First-principles data

NiAs-type magnesium monosulfide (space group No. 194) / PBEsol (remark: without LO-TO splitting) / highest phonon wavenumber at q = 0 (without LO–TO splitting): 410 cm⁻¹ [lab value: MgS (Fm-3m): highest zone-centre phonon 240 cm⁻¹ (infrared spectroscopy)]
GaAlN2 (space group I-42d) / PET-OMAD-S (machine-learned potential) / enthalpy of formation: -1.0 eV/atom
W7Ta (space group Pm-3) / PBEsol / average volume per atom: 16 Å³/atom
ordered AlSb0.25As0.75 (space group No. 215) / PBEsol / harmonic average of the effective mass of holes over crystal directions: 0.196 m₀ / G_VRH: 35.93 GPa / Hill Young's modulus EH: 91.34 GPa / Γ-point frequency of the computational cell's topmost phonon branch: 381.7 cm⁻¹ / alloy formation enthalpy from the F-43m parent compounds AlAs and AlSb: 27.30 meV atom⁻¹ / Poisson's ratio (Hill): 0.271
Ga3P2Sb (space group No. 44) / PBEsol / lowest ω_opt(Γ) (< 0 if imaginary): 63.95 cm⁻¹ / lattice thermal conductivity at room temperature, averaged over x, y and z: 25.37 W/(m K) / κl,avg (300 K, no isotope scattering): 26.55 W/(m K)
NbRuSi2 (space group No. 119) / PBEsol / enthalpy of formation: -0.3 eV/atom
AuPt3 (space group No. 221) / PET-OMAD-S (machine-learned potential) / B0: 239 GPa
beta-cristobalite SiO2 (space group I-42d), +1% biaxial strain in the (001) plane / non-SCC DFTB (tight binding) / average volume per atom: 14 Å³/atom [lab value: unstrained SiO2 (P3221): volume 12.58 Å³/atom (298 K, diffraction)]
bcc molybdenum / PBE+SOC / density of states within about 0.2 eV of the Fermi energy: 0.621 states/eV per atom / average vF: 7.812 10⁵ m/s / polarization-averaged intraband plasma energy: 8.469 eV / ⟨ρλ⟩ (orientational average): 6.130 10⁻¹⁶ Ω m² [lab value: plasma energy 7.2 eV (295 K, Drude fit); Mo (Im-3m): product of resistivity and mean free path 6.2 10⁻¹⁶ Ω m² (film, 295 K, by Fuchs' model, Fuchs-Sondheimer fit of resistivity against thickness)]
Cu3Sn (space group No. 221), fixed Pt3Sn cell / r²SCAN / theoretical band gap Eg: 0.0 eV [lab value: unstrained Cu3Sn (Cmcm): band gap 0 eV (metallic, no gap)]
TaVC2 (space group P-3m1) / r²SCAN / average volume per atom: 11 Å³/atom
ordered BeTe0.75S0.25 (space group No. 215) / PBEsol / Γ-point frequency of the computational cell's topmost phonon branch: 567.3 cm⁻¹ / alloy formation enthalpy from the F-43m parent compounds BeTe and BeS: 65.98 meV atom⁻¹
CsCl-type GaRu / r²SCAN / electron-phonon resistivity at 300 K: 11 micro-ohm cm
HfPd2Li (space group Fm-3m) / PET-OMAD-S (machine-learned potential) / B0: 126 GPa
zinc-blende beryllium selenide / PBEsol / theoretical lowest direct bandgap: 4.312 eV [lab value: smallest direct gap 5.5 eV (zincblende, direct gap at zone centre)]
SrRh2 (space group Fd-3m) / r²SCAN / density of states within about 0.2 eV of the Fermi energy: 1.047 states/eV per atom / polarization-averaged intraband plasma energy: 4.484 eV / ⟨ρλ⟩ (orientational average): 9.454 10⁻¹⁶ Ω m²
HfZr2CN2 (space group I4mm) / MACE-MPA-0 (machine-learned potential) (remark: without LO-TO splitting) / highest phonon wavenumber at q = 0 (without LO–TO splitting): 512 cm⁻¹
rutile-type ruthenia, +1% [110] uniaxial strain / PBEsol / mean strain normal to the load axis: -0.164 %
Au2S (digold sulfide) (space group No. 224), under biaxial strain of +2% in the (001) plane / PBEsol / lowest ω_opt(Γ) (< 0 if imaginary): 16.72 cm⁻¹
Ge2Si (space group No. 141), under biaxial strain of +3% in the (001) plane / Tersoff (force field) / average volume per atom: 23 Å³/atom
B2 LiMg (space group No. 221) / PBEsol / electron-phonon resistivity at 300 K: 7 micro-ohm cm
rock-salt lead monotelluride / PBEsol / G_VRH: 27.12 GPa / Hill Young's modulus EH: 67.75 GPa / elastic stiffness coefficient c11: 125.6 GPa / elastic stiffness coefficient c12: 4.72 GPa / elastic stiffness coefficient c44: 14.79 GPa / Poisson's ratio (Hill): 0.249 [lab value: shear modulus 22.6 GPa, Young's modulus 56.9 GPa, C11 107.2 GPa (single crystal, 298 K, adiabatic), C12 7.7 GPa (altaite, 298 K), C44 13.43 GPa (altaite, 298 K), Poisson's ratio 0.28 (300 K, ultrasonic pulse-echo)]
zinc-blende GaP (space group F-43m) / PBEsol (remark: without LO-TO splitting) / highest phonon wavenumber at q = 0 (without LO–TO splitting): 355 cm⁻¹ [lab value: highest zone-centre phonon 367.3 cm⁻¹ (zinc blende, 300 K, Raman scattering)]
AlAs2B (space group No. 115), under biaxial strain of +2% in the (001) plane / PBEsol / elastic stiffness coefficient c13: 57.87 GPa / elastic stiffness coefficient c33: 167.6 GPa / elastic stiffness coefficient c44: 72.28 GPa / E_strained − E_unstrained: 7.273 meV atom⁻¹ / average in-plane stress (tensile positive): 3.187 GPa / Poisson's ratio (Hill): 0.216